Computed values

Al8P3As4Sb (Pm) | HSE | calculated minimum direct energy gap: 1.405 eV
InLiMn₂Sn₂ (#74) | HSE | magnetic moment: 1.38 μB per atom
C₃Si₅ (#121), +3% uniaxial strain along [001] | PBEsol on HSE06 bands + SOC (remark: doubtful) | electron mobility averaged over all directions at 300 K: 2812 cm2/V·s | average μe perpendicular to the stress direction at T = 300 K: 2189 cm2/V·s | orientation-averaged mobility of holes at 300 K: 230.3 cm2/V·s | μp (∥ stress, 300 K): 156.8 cm2/V·s | mean hole mobility transverse to the applied stress at 300 K: 267.1 cm2/V·s
As₃CdFeSbSn₂ (#8) | HSE (remark: not the ground state) | average DOS within approximately ±0.2 eV of the Fermi level: 0.025 states/eV per atom | degree of spin polarisation around EF: 45.41 % | maximum local spin moment: 3.451 μB
InSe₄Ta (#13) | PET-OMat-S (machine-learned potential) | average volume per atom: 25.6 Å³ per atom
tetrataenite (FeNi), +3% uniaxial strain along [100], other dimensions held | WC | average DOS within approximately ±0.2 eV of the Fermi level: 0.686 states/eV per atom | average vF: 4.262 10⁵ m/s | degree of spin polarisation around EF: -49.50 % | maximum local spin moment: 2.674 μB [experiment: unstrained FeNi (alloy, Fm-3m): ordered moment = 2.6 μB (for Fe, neutron diffuse scattering)]
LaS₄Sc₃ (#221), +1.5% biaxial strain in the (001) plane, other dimensions held | GGA-PBEsol | calculated bandgap energy: 0.00 eV
F₆HfLiTl (#149) | PET-OMat-S (machine-learned potential) | average volume per atom: 17.8 Å³ per atom
Cd₃S₂Se (#160) | r²SCAN | crystal density: 5.014 g/cm^3 | mean nearest-neighbor separation: 2.563 Å | unit cell dimension a: 4.219 Å | length of lattice vector c: 30.96 Å | average distance from the Cd site to its 4 nearest neighbors: 2.583 Å
CoFeSiW (#216) | r²SCAN | crystal density: 11.25 g/cm^3 | mean nearest-neighbor separation: 2.502 Å | unit cell dimension a: 5.778 Å | average distance from the W site to its 8 nearest neighbors: 2.502 Å
AsBi₂Ca₄Cd₂Sb (#8) | SCAN+rVV10 | electron effective mass m*: 0.06 m_0
HfN₂OTi (#107) | optB88-vdW+U | calculated minimum direct energy gap: 1.864 eV
Ag₂KO₄Rb (#38), at 10 GPa | GGA-PBEsol | frequency of the lowest Γ-point optical mode (negative values denote imaginary frequencies): -67.85 1/cm
AuAlS2 (R-3m) | GGA-PBEsol (remark: without LO-TO splitting) | highest optical phonon frequency at Γ: 473 1/cm
La2BiO2 (I4/mmm), +1.12% shear strain between [001] and [100] | r²SCAN | frequency of the lowest Γ-point optical mode (negative values denote imaginary frequencies): 59.06 1/cm
CoHfNiSi₃ (#160) | r2SCAN-L | average volume per atom: 14.5 Å³ per atom